{"compound": "tetragonal ordered Li₃SCl₀.₅I₀.₅", "space_group": "No. 123", "method": "MACE-MPA-0 (machine-learned potential)", "remark": "without LO-TO splitting", "highest zone-center phonon [cm-1]": 577}
{"compound": "Ti2PdZn", "space_group": "P4/mmm", "method": "GGA-PBEsol", "remark": "without LO-TO splitting", "highest zone-center phonon [cm-1]": 256}
{"compound": "hexagonal boron nitride (BN)", "space_group": "No. 187", "system": "+1% biaxial strain in the (0001) plane", "method": "DFT-LDA", "remark": "without LO-TO splitting", "highest zone-center phonon [cm-1]": 1342, "experiment": "unstrained BN (hexagonal, AA' stacking, P63/mmc): highest zone-centre phonon 1366 cm⁻¹ (Raman spectroscopy)"}
{"compound": "tetragonal ordered Hf₀.₅Zr₀.₅Se₂", "space_group": "No. 115", "system": "at 2 GPa", "method": "GGA-PBEsol", "remark": "without LO-TO splitting", "highest zone-center phonon [cm-1]": 237}
{"compound": "trigonal ordered Ta₀.₅Nb₀.₅N", "space_group": "No. 156", "method": "SevenNet-0 (machine-learned potential)", "remark": "without LO-TO splitting", "highest zone-center phonon [cm-1]": 641}
{"compound": "hexagonal C2 Cr4 Ge1 Zn1", "space_group": "No. 187", "method": "SevenNet-l3i5 (machine-learned potential)", "remark": "without LO-TO splitting", "highest zone-center phonon [cm-1]": 617}
{"compound": "RuRhCo8", "space_group": "P3m1", "method": "MACE-MPA-0 (machine-learned potential)", "remark": "without LO-TO splitting", "highest zone-center phonon [cm-1]": 250}
{"compound": "rhombohedral Cl12 Cs4 Ge1 Zr1", "space_group": "No. 166", "method": "PET-OMat-S (machine-learned potential)", "remark": "without LO-TO splitting", "highest zone-center phonon [cm-1]": 317}
{"compound": "β-LiAl", "space_group": "Fd-3m", "method": "GGA-PBEsol", "remark": "without LO-TO splitting", "highest zone-center phonon [cm-1]": 368}
{"compound": "hexagonal indium monobismuthide (InBi)", "space_group": "No. 186", "method": "GGA-PBEsol", "remark": "without LO-TO splitting", "highest zone-center phonon [cm-1]": 152}
{"compound": "Hg3SSe2", "space_group": "I-4m2", "method": "Stillinger-Weber (force field)", "remark": "without LO-TO splitting", "highest zone-center phonon [cm-1]": 337}
{"compound": "rhombohedral Hg1 Se1 Sn1 Te1", "space_group": "No. 160", "method": "DFT-LDA", "remark": "without LO-TO splitting", "highest zone-center phonon [cm-1]": 132}